Simulation summary

formula  symmetry  system  method  remark  top optical phonon [cm-1]  observed
BP (boron phosphide)  P-6m2  +2% biaxial strain in the (0001) plane  DFT-LDA  without LO-TO splitting  921  unstrained BP (zinc blende, F-43m): highest zone-centre phonon 794 cm⁻¹ (300 K, Raman scattering)
CLYC (CLYC)  -  -  DFT (PBE)  without LO-TO splitting  267  -
cubic cesium antimonide  Fm-3m  +1.6% biaxial strain in the (110) plane  DFT (PBE)  without LO-TO splitting  65  -
Ag2CuAl  P4/mmm  -  MACE-MPA-0 (machine-learned potential)  without LO-TO splitting  232  -
Nb2RhGa  Pmmm  -  PET-OMat-S (machine-learned potential)  without LO-TO splitting  247  -
LiO4I  I41/a  -  DFT (PBE)  without LO-TO splitting  808  -
TiTa  Cmmm  -2.4% uniaxial strain along [100]  EAM (force field)  without LO-TO splitting  246  -
YSeH  P-6m2  +2.4% uniaxial strain along [11-20]  PET-OMAD-S+D3(BJ) (machine-learned potential)  without LO-TO splitting  1149  -
Sn3C2Ge  Cm  -  PET-OMat-S (machine-learned potential)  without LO-TO splitting  540  -
CaF2 (calcium fluoride)  Fm-3m  +1% biaxial strain in the (111) plane, other dimensions held  r2SCAN meta-GGA  without LO-TO splitting  318  unstrained CaF2 (fluorite, Fm-3m): highest zone-centre phonon 323 cm⁻¹ (single crystal, 300 K, Raman spectroscopy)
Ba2OCl2  Cmmm  on the lattice of Ba2OBr2  DFT (PBE)  without LO-TO splitting  340  -
chalcopyrite cadmium tin arsenide  -  -  r2SCAN meta-GGA  without LO-TO splitting  226  -
PbSnAs2  R3m  -  PET-OMat-S+D3(BJ) (machine-learned potential)  without LO-TO splitting  238  -
SrAl2ZrO6  R32  -  SevenNet-l3i5 (machine-learned potential)  without LO-TO splitting  751  -
ScInO3  R-3  -  DFT (PBEsol)  without LO-TO splitting  604  -
GeS  -  sheet, +1.2% uniaxial strain in its plane, at right angles to a shortest lattice vector  PET-OMAD-S (machine-learned potential)  without LO-TO splitting  332  -
BiSbSTe2  R3m  -  r2SCAN+rVV10  without LO-TO splitting  205  -
CsCl-type rubidium iodide  Pm-3m  -2% biaxial strain in the (001) plane  DFT (PBEsol)  without LO-TO splitting  70  RbI (Fm-3m): highest zone-centre phonon 76 cm⁻¹ (film, far-infrared transmission)
CuCo7  Cmm2  -  EAM (force field)  without LO-TO splitting  316  -
W2MoV3Si3  I4mm  -  PET-MAD-S 1.6 (machine-learned potential)  without LO-TO splitting  378  -
PbZnS2  R-3m  -  DFT (PBE)  without LO-TO splitting  258  -
PbCdSSe  R3m  -  DFT (PBEsol)  without LO-TO splitting  203  -
BaCu2O2  I4_1/amd  -  DFT (PBE)  without LO-TO splitting  580  -
Ga2AlSb2As  P3m1  -  PET-OMat-S (machine-learned potential)  without LO-TO splitting  307  -
LaHg2  P6/mmm  -  MACE-MPA-0 (machine-learned potential)  without LO-TO splitting  109  -
Mo2SeTe3  P3m1  -1% uniaxial strain along [11-20]  PBE+D3(BJ)  without LO-TO splitting  316  -
GaSbSe2Te  -  sheet, +3% biaxial strain in its plane  PET-MAD-S 1.6 (machine-learned potential)  without LO-TO splitting  203  -
LaN (lanthanum nitride)  P6_3mc  on the lattice of AcN  MACE-MPA-0 (machine-learned potential)  without LO-TO splitting  360  -
LaTeCl  P4/nmm  -2.4% uniaxial strain along [110]  PET-OMat-S (machine-learned potential)  without LO-TO splitting  247  -
ScAsO4 (scandium arsenate)  I-4  -  CHGNet 0.3.0 (machine-learned potential)  without LO-TO splitting  912  -
GaAl2PAs2  P3m1  -1% uniaxial strain along [0001]  DFT (PBEsol)  without LO-TO splitting  426  -
MnFe3  Pm-3m  +1% biaxial strain in the (001) plane  MACE-MPA-0 (machine-learned potential)  without LO-TO splitting  163  -